First-principles data

Ba2TlTaO6 (space group Fm-3m, cubic)
functional: SevenNet-l3i5 (machine-learned potential)
lowest optical phonon at the zone centre (negative if imaginary): -88.23 cm⁻¹

In3BO3 (space group P63/m)
functional: r²SCAN
density: 5.583 g/cm³
mean distance to the nearest neighbour: 1.757 Å
lattice constant a: 8.740 Å
lattice constant c: 3.626 Å
mean distance from the In site to its 3 nearest neighbours: 2.427 Å

SiGe7 (space group P-4m2, tetragonal), at 8 GPa
functional: DD-RSH-CAM
calculated smallest direct gap: 0.896 eV

Cu3Sn (space group P6_3/mmc, hexagonal), -2% biaxial strain in the (0001) plane
functional: HSE
calculated band gap: 0.00 eV
experimental value: unstrained Cu3Sn (Cmcm): band gap = 0 eV (metallic, no gap)

Y2SiMoO8 (space group I-4, tetragonal)
functional: PBEsol+U
calculated band gap: 2.37 eV

Sc2HfIr2 (space group P-3m1, trigonal)
functional: r²SCAN
resistivity at 300 K: 15.9 μΩ cm

K2LiBi (space group Cmcm)
functional: MACE-MPA-0 (machine-learned potential)
bulk modulus: 12 GPa

2H-NbS2
functional: rVV10
density of states within about 0.2 eV of the Fermi level: 0.960 states/eV per atom